When Ti3SiC2 (P63/mmc) is measured, the volume is 11.89 Å³/atom (diffraction). At the vdW-DF-cx level, Ti3SiC2 MAX phase shows a volume of 11.8 Å³/atom. As measured, Cs2Hg3S4 (Ibam) has a volume of 29.19 Å³/atom (293 K, diffraction). At the MS2 level, orthorhombic Cs2Hg3S4 (Ibam) shows a volume of 29.9 Å³/atom.